formula & space group & theory & remark & incompressibility [GPa] & experiment \\
\hline
CsAgS & P4/nmm & PBEsol & - & 24 & - \\
arsenopyrite (iron sulfarsenide) & - & r²SCAN & - & 154 & bulk modulus 123 GPa (powder, synchrotron X-ray diffraction in a diamond anvil cell to 28.2 GPa) \\
BaInAlGe₂ & P3m1 & HSE06 & - & 51 & - \\
Mg₂In₃ & R3̄m & r²SCAN & - & 46 & - \\
LaYCo & Immm & HSE06 & - & 43 & - \\
ordered In₀.₂Ga₀.₆Al₀.₂As & R3m & SevenNet-l3i5 (machine-learned potential) & - & 57 & - \\
Zr₂AuGa & Cmmm & PBEsol & - & 133 & - \\
NbNiCuAl & F-43m & MACE-MPA-0 (machine-learned potential) & - & 175 & - \\
LaPdAs & I4₁md & HSE06 & - & 100 & - \\
Ta₈Pd & I4/mmm & EAM (force field) & - & 183 & - \\
Sr₂Al₂O₅ & C2/m & PBEsol & - & 116 & - \\
ordered Mg₀.₂₅Cd₀.₂₅Hg₀.₅Se & I4̄2m & LDA & - & 57 & - \\
ordered Ta₀.₅Nb₀.₅S₀.₅Se₁.₅ & P3m1 & HSE06+D3(BJ) & - & 63 & - \\
Ta₂NiAl₃ & P6₃/mmc & EAM (force field) & doubtful: it relaxed to a cell whose proportions differ from the given one's by over 8% & 123 & - \\
Fr₂PI₅ & I4mm & PBEsol & - & 9 & - \\
Hf₃RuZn₂ & P4/mmm & PET-OMAD-S (machine-learned potential) & - & 134 & - \\